orthorhombic VO2 in Pnnm, on the lattice of MnO2 / HSE12s / largest spin moment on one atom: 0.870 μB
triclinic AsP3O4F4 in P1 / rVV10 (remark: without LO-TO splitting) / highest zone-center phonon: 856 cm-1
Hf2S3Se in P-3m1 / MACE-MPA-0+D3(BJ) (machine-learned potential) / lowest optical phonon at the zone centre (negative if imaginary): 49.24 cm⁻¹
L12 Ni3Sn, -1.5% biaxial strain in the (001) plane / HSE12 / calculated band gap: 0.00 eV [observed: unstrained Ni3Sn (P63/mmc): band gap 0 eV (metallic, no gap)]
tetragonal RhIn2 in I4/mcm / DFT (PBEsol) / formation energy: -0.35 eV/atom
HfS2 in Pnma / hybrid DFT (HSE06) / calculated band gap: 1.30 eV [observed: HfS2 (C6): band gap 1.96 eV (indirect)]
hexagonal BaRh3B2 in P6/mmm, +1% biaxial strain in the (0001) plane / mBEEF / volume: 14.1 Å³/atom
orthorhombic ZrTaW2Si2 in Fmm2 / DFT (r2SCAN) / formation energy: -0.37 eV/atom
La4CS2 in Cmmm / SevenNet-l3i5 (machine-learned potential) (remark: without LO-TO splitting) / highest zone-center phonon: 274 cm-1
hexagonal ScAuO2 in P63/mmc / DD-r2SCANH / calculated band gap: 3.37 eV
monoclinic MgHgZn2Te2Se2 in C2 / DFT (r2SCAN) / density: 5.665 g/cm³ / mean distance to the nearest neighbour: 2.562 Å / lattice constant a: 13.74 Å / lattice constant b: 6.037 Å / lattice constant c: 6.053 Å / β of the conventional cell: 116.1 °
tetragonal ZrTiPd in P4/mmm / DFT (PBEsol) (remark: without LO-TO splitting) / highest zone-center phonon: 279 cm-1
cubic NbRhCo4 in F-43m / MACE-MPA-0 (machine-learned potential) / lowest optical phonon at the zone centre (negative if imaginary): 94.18 cm⁻¹
rhombohedral Ag3TaS3Te in R3m / DFT (r2SCAN) / hole mass (harmonic mean over directions): 0.694 m_e
orthorhombic Ir3Cu in Pmmm / PET-OMAD-S (machine-learned potential) / volume: 13.5 Å³/atom
tetragonal Be2ZnHgS4 in P-42m, -1% biaxial strain in the (001) plane / DFT (PBEsol) / energy relative to the unstrained cell: 1.166 meV/atom / mean in-plane stress, positive in tension: -1.059 GPa
Nb3Ta2Mo in Amm2 / PET-OMat-S (machine-learned potential) / shear modulus (Hill average): 23.98 GPa / Young's modulus (Hill average): 69.01 GPa / Poisson's ratio (Hill average): 0.439 / longitudinal speed of sound in a polycrystal: 4.379 km/s / transverse speed of sound in a polycrystal: 1.446 km/s / elastic Debye temperature: 187.7 K
cubic Ga3Ge in Fm-3m / DFT (LDA) / volume: 17.6 Å³/atom
cubic ZrV3Ru4 in Im-3m / DFT (r2SCAN) / density of states within about 0.4 eV of the Fermi level: 0.955 states/eV per atom / spin polarisation near the Fermi level: 63.98 % / highest zone-centre vibration of the computed cell: 284.1 cm⁻¹ / largest spin moment on one atom: 1.120 μB / energy of mixing from VRu and ZrRu in the Pm-3m structure: 63.92 meV/atom
tetragonal NaPVO4 in I-4, on the lattice of NaBVO4 / DFT (LDA) / density of states within about 0.2 eV of the Fermi level: 0.564 states/eV per atom / spin polarisation near the Fermi level: 100 % / largest spin moment on one atom: 2.490 μB
tetragonal NaBaAgGeSe4 in I-4, on the lattice of NaBaAgSnSe4 / SevenNet-0 (machine-learned potential) / lowest optical phonon at the zone centre (negative if imaginary): 29.16 cm⁻¹
monoclinic Cu3SbTe4 in C2/m / DFT (r2SCAN) / density: 7.135 g/cm³ / mean distance to the nearest neighbour: 2.699 Å / lattice constant a: 11.19 Å / lattice constant b: 8.106 Å / lattice constant c: 4.224 Å / β of the conventional cell: 91.63 °
orthorhombic InGaAl3As5 in Imm2 / DFT (r2SCAN) / lattice constant a: 4.069 Å / lattice constant b: 4.073 Å / lattice constant c: 28.83 Å / density: 4.449 g/cm³ / mean distance to the nearest neighbour: 2.478 Å
NaHgSb in P4/nmm / r2SCAN+rVV10 / density of states within about 0.2 eV of the Fermi level: 0.232 states/eV per atom